With HSE, we obtain for Teᵢ (q = 0) in In₃YLa₂Te₆ (C2/m) (simulation box of 36 atoms) a calculated widest gap near the Fermi level of 0.691 eV and a calculated gap between filled and empty levels of 0.691 eV.
Calculations on P(Se) in Ga₂SeTe₂ (Cc) (1/6 substitution) with HSE yield a calculated widest gap near the Fermi level of 1.110 eV, a calculated gap between filled and empty levels of 1.110 eV, a net spin moment of the cell of 1 μB and a largest spin moment on one atom of 0.458 μB. In the lab, undoped Ga2SeTe2 (defect zincblende with ordered vacancy planes, F-43m) shows a band gap of 1.22 eV (optical transmission and reflectance).
Calculations on V(S) (q = 0) (site 1 of 5) in ZnPb₅S₅Te (P1) (simulation box of 24 atoms) with MS0 yield a calculated widest gap near the Fermi level of 0.627 eV and a calculated gap between filled and empty levels of 0.627 eV.
With HSE, we obtain for S substituting for N (site 5 of 7) in InGa2Al4N7 (R3m) (1 in 21) a calculated widest gap near the Fermi level of 1.740 eV and a calculated gap between filled and empty levels of 0.000 eV.
With DSH, we obtain for Ruddlesden–Popper Ti₃Sr₄O₁₀ a calculated widest gap near the Fermi level of 4.499 eV and a calculated gap between filled and empty levels of 4.499 eV. In experiments on Ti3Sr4O10 (I4/mmm), the band gap is 3.39 eV (film, 49.3 nm, in the basal plane, ellipsometry and reflectivity).
With HSEsol, we obtain for CuAu-ordered copper indium sulfide (P4̄m2) a calculated widest gap near the Fermi level of 1.184 eV and a calculated gap between filled and empty levels of 1.184 eV. Experimentally, CuInS2 (chalcopyrite, I-42d) has a band gap of 1.53 eV (300 K).
Calculations on a neutral Li vacancy in K2LiAlH6 (Fm-3m) (40-atom cell) with HSE yield a calculated widest gap near the Fermi level of 3.637 eV and a calculated gap between filled and empty levels of 0.000 eV.
With mBEEF, we obtain for WSSe (P6̄m2) a calculated widest gap near the Fermi level of 0.820 eV and a calculated gap between filled and empty levels of 0.820 eV. Measurements on WSSe (P3m1) find an optical gap of 1.84 eV (film, 1 layer, photoluminescence band centre).
With rVV10, we obtain for Pd(Bi) (site 2 of 2) in Bi₂SrO₄ (C2/m) (12.5% Pd-doped) a calculated widest gap near the Fermi level of 1.180 eV and a calculated gap between filled and empty levels of 0.145 eV.
With r2SCAN+D3(BJ)-ATM, we obtain for AlGaZnS₄ (I4̄) a calculated widest gap near the Fermi level of 3.556 eV and a calculated gap between filled and empty levels of 3.556 eV.
Calculations on a neutral Na-on-In antisite in Na2BiInSe4 (P2/m) (32-atom cell) with HSE yield a calculated widest gap near the Fermi level of 1.711 eV and a calculated gap between filled and empty levels of 0.000 eV.
Calculations on ordered Ge₀.₆₈₇₅Si₀.₃₁₂₅ (P1) with TASK yield a calculated widest gap near the Fermi level of 1.009 eV and a calculated gap between filled and empty levels of 1.009 eV.